First-principles data

FeGe$_{2}$ (No. 140) was studied in OFR2, where its net magnetic moment μ equals 0.5 μB per atom.

Within r2SCAN, FeNi3 (P4/mmm) (remark: not the ground state) is found to have an average DOS within approximately ±0.4 eV of the Fermi level of 0.835 states/eV per atom, a spin polarisation of the electronic states near the Fermi level of -31.07 % and a largest local spin magnetic moment μ$_{spin}$ of 3.373 μ_B. When FeNi3 (Pm-3m) is measured, the ordered moment is 2.75 μB (for Fe, neutron diffraction).

Nb$_{2}$Pt$_{3}$ (No. 71) was studied in AM05, where its average volume per atom equals 16 Å³ per atom.

Ni4N (Pm-3m) (+2.4% biaxial strain in the (001) plane, other dimensions held) was studied in PBEsol, where its net magnetic moment μ equals 0.3 μB per atom.

Within evGW@r2SCAN, SiTe (No. 36) (-3% biaxial strain in the (010) plane) is found to have a theoretical smallest valence-to-conduction band gap at the same k-point of 1.090 eV.

Au3Sn6Bi2Sb (C2/m) was studied in r2SCAN, where its average volume per atom equals 26 Å³ per atom.

Within SOGGA, β-BeO is found to have a theoretical bandgap of 7.0 eV. Experimentally, BeO (P63mc) has a band gap of 10.4 eV.

AuHg$_{2}$AlS$_{4}$ (No. 121) (on the lattice of AgHg2AlS4) was studied in HSE06, where its theoretical smallest valence-to-conduction band gap at the same k-point equals 0.930 eV.

HfZn$_{2}$Ge (No. 123) was studied in SCAN+rVV10, where its average DOS within approximately ±0.2 eV of the Fermi level equals 0.314 states/eV per atom and its mean Fermi velocity ⟨v$_{F}$⟩ equals 8.095 10⁵ m/s.

Within r2SCAN, IrAu$_{3}$ (No. 221) (on the lattice of IrPd3) (remark: doubtful) is found to have a resistivity ρ at 300 K of 8 μΩ-cm.

HfZrTi$_{2}$N$_{4}$ (No. 47) was studied in MS1, where its average DOS within approximately ±0.2 eV of the Fermi level equals 0.397 states/eV per atom.

ordered GaTe$_{0.125}$Se$_{0.875}$ (No. 156) was studied in PET-MAD-S 1.6+D3(BJ) (machine-learned potential), where its bulk modulus equals 31 GPa.